DFT results

MgIrO$_{4}$ (No. 13), Va$_{O}$[0] center | r²SCAN | change in net magnetic moment per vacancy: 0.24 μB
Yb3PbO (Pm-3m) | r²SCAN | theoretical VBM–CBM gap: 0.00 eV
Tl$_{2}$Pb$_{2}$Te$_{3}$ (No. 15), (110) surface plane | r2SCAN+rVV10 | γ$_{surf}$: 0.35 J m-2
Ba$_{7}$Zn$_{8}$W(CO$_{3}$)$_{8}$F$_{16}$ (No. 1) | r²SCAN | G-modulus: 31 GPa | E-modulus: 80 GPa
LaPd2As2 (I4/mmm), (103) surface | r²SCAN | workfunction: 3.91 eV
MnSn$_{7}$O$_{16}$ (No. 71), (010) surface plane | r²SCAN | ionization potential (IP): 7.35 eV
Zr$_{4}$NbGa$_{3}$ (No. 140), (001) surface plane | r²SCAN | workfunction: 3.83 eV
Nb$_{5}$Ge$_{3}$C (No. 193) | r²SCAN | atomic volume: 15.3 Å3/atom
In$_{2}$SnTe (No. 122), Na$_{In}$ center | r2SCAN+rVV10, against HSE06's band edges | acceptor level above the VBM: 0.10 eV | deepest defect level measured from the nearest band edge: 0.10 eV
BaSeF (No. 64) | HSEsol | atomic volume: 24.7 Å3/atom
ScMgAu2Si2 (P-6m2) | r²SCAN | atomic volume: 17.5 Å3/atom
Gd3Ru2In4 (P-6) | r²SCAN | mass per unit volume: 9.16 g/cc | energy relative to competing phases: -1 meV/atom | crystal binding energy relative to isolated atoms: 4.29 eV atom⁻¹ | Fermi-level density of states: 0.75 per eV per atom
La$_{2}$Mo$_{3}$O$_{12}$ (No. 15) | HSE06 | atomic volume: 15.3 Å3/atom [observed: volume = 15.21 Å³/atom (diffraction)]
Zr$_{3}$NbC$_{4}$ (No. 12) | PBEsol | bulk modulus B$_{0}$: 257 GPa
Co4NaO8 (0001) (R-3m) | r²SCAN | ionization potential (IP): 4.57 eV
Ca$_{3}$Co$_{16}$MnO$_{32}$ (No. 1) | r2SCAN+U (remark: the magnetic order is undecided) | magnetic moment per atom: 0.13 Bohr magnetons per atom
Ba4LaO5 (I4) | r2SCAN+rVV10 | atomic volume: 20.0 Å3/atom
BaGd2MgO5 (P4/mbm) | r²SCAN | atomic volume: 14.1 Å3/atom
Cu$_{2}$MgSiSe$_{2}$S$_{2}$ (No. 31) | the study of doping limits (r2SCAN, against HSE06's band edges) | E$_{pin}$(p-type) − E$_{VBM}$: -0.01 eV | E$_{CBM}$ − E$_{pin}$ for n-type doping: 1.423 eV
TaPd$_{6}$Ag (No. 123) | r²SCAN | atomic volume: 15.4 Å3/atom
Ca$_{4}$Cu$_{3}$Si (No. 25) | r²SCAN | magnetic moment per atom: 0.00 Bohr magnetons per atom
Mg$_{2}$Rh$_{3}$Al (No. 65) | r²SCAN | G-modulus: 84 GPa | E-modulus: 213 GPa
Mg$_{3}$ZnS$_{4}$ (No. 215), Va$_{S}$[0] center | r²SCAN | change in net magnetic moment per vacancy: 0.00 μB
MgBeTe2 (I-42d) | HSE06 | theoretical minimum direct band gap: 2.86 eV | theoretical electronic band gap E$_{g}$ with SOC included: 2.58 eV | mass per unit volume: 4.35 g/cc | energy relative to competing phases: 39 meV/atom
ReSn8Pt7S8 (P1) | r²SCAN | formation energy per atom: -0.54 eV atom⁻¹
CNSOF$_{5}$ (No. 62) | r²SCAN | optical dielectric constant calculated with r2SCAN: 2.06
CuAlSnSe4 (I-4), (105) surface | r²SCAN | γ$_{surf}$: 0.40 J m-2
Co2NiGe2 (Pmma), (010) surface | r²SCAN | γ$_{surf}$: 1.74 J m-2
Y$_{2}$Ru$_{2}$O$_{7}$ pyrochlore, N$_{i}$ center | r²SCAN | binding energy for single-N insertion: -3.00 eV | effective volume of one added nitrogen atom: 11.1 Å^3 | change in total cell magnetisation on addition of one nitrogen atom: 1.02 μB
BiIn$_{3}$S$_{6}$ (No. 11) | HSE06 | theoretical minimum direct band gap: 2.38 eV
MgCdGe$_{2}$P$_{4}$ (No. 82), (103) surface plane | r2SCAN+rVV10 | γ$_{surf}$: 0.96 J m-2
Hf6CN2 (P42/mnm) | r²SCAN | formation energy per atom: -1.15 eV atom⁻¹